Within GLLB-SC, Sr₂AsBr (space group R3̄m, rhombohedral) is found to have a directionally averaged hole effective mass (harmonic mean) of 0.787 m_e.

Within DFT (PBEsol), rock salt scandium monophosphide (pressurized to 4 GPa) is found to have an atomic volume of 17.4 Å³ per atom. In the lab, ScP (Fm-3m) at ambient pressure shows a volume of 18.74 Å³/atom (diffraction).

W<sub>2</sub>IrPt (space group Pmm2, #25) was studied in DFT (PBEsol), where its electronic density of states near the Fermi level (within about 0.2 eV) equals 0.474 states/eV per atom, its mean Fermi velocity ⟨v<sub>F</sub>⟩ equals 5.528 10⁵ m/s, its Voigt–Reuss–Hill shear modulus equals 196.9 GPa, its E<sub>VRH</sub> equals 496.8 GPa, its isotropically averaged Drude plasma energy equals 5.408 eV and its ρ<sub>0λ</sub> averaged over transport directions equals 10.36 10⁻¹⁶ Ω m².

Within DFT (PBEsol), ZnO (space group F-43m) (at 4 GPa) is found to have a lattice parameter a of 4.520 Å, a volumetric mass density of 5.855 g/cm³, a nearest-neighbor distance averaged over all atoms of 1.957 Å, a minimum distance from Zn to its nearest neighbors of 1.957 Å, a distance from Zn to its farthest first-shell neighbor of 1.957 Å and a relative change in volume ΔV/V<sub>0</sub> of -2.550 %. As measured, ZnO (zinc blende, F-43m) at ambient pressure has a = 4.463 Å. As measured, ZnO (zincite, P63mc) at ambient pressure has a density of 5.61 g/cm³.

hexagonal Na3Sb (space group P63/mmc) (-2% biaxial strain in the (0001) plane) was studied in DFT (PBEsol), where its lowest optical-branch frequency at the BZ center (negative for an imaginary mode) equals 39.30 1/cm.

Within SCAN, CsCl-type lithium iodide is found to have a calculated direct gap E<sub>g</sub>,dir of 2.879 eV. Measurements on LiI (NaCl structure, Fm-3m) find a band gap of 6.1 eV.

Within r2SCAN meta-GGA, GaBPSb (space group P3m1, #156) (pressurized to 6 GPa) is found to have an atomic volume of 18.2 Å³ per atom.

Within r2SCAN meta-GGA, TiAl<sub>2</sub> (space group I4/mmm, #139) is found to have an atomic volume of 16.0 Å³ per atom. Measurements on TiAl2 (Cmmm) find a volume of 16.09 Å³/atom (diffraction).

WVC<sub>2</sub> (space group P-6m2, #187) was studied in SevenNet-0 (machine-learned potential), where its atomic volume equals 9.9 Å³ per atom.

Within PBE+D3, zinc(II) selenide (-2.4% biaxial strain parallel to (001), zero out-of-plane strain) is found to have a calculated VBM–CBM gap of 1.47 eV. As measured, unstrained ZnSe (F-43m) has a band gap of 2.69 eV (bulk, UV-Vis absorption).

PtS (space group P42/mmc) (-2.25% uniaxial strain along [001]) was studied in DFT (PBEsol), where its average Poisson strain equals 1.148 %.

Within DFT (PBE), Pb (space group Fm-3m) (at 4 GPa) is found to have an atomic volume of 29.3 Å³ per atom. As measured, Pb (Fm-3m) at ambient pressure has a volume of 30.32 Å³/atom (diffraction).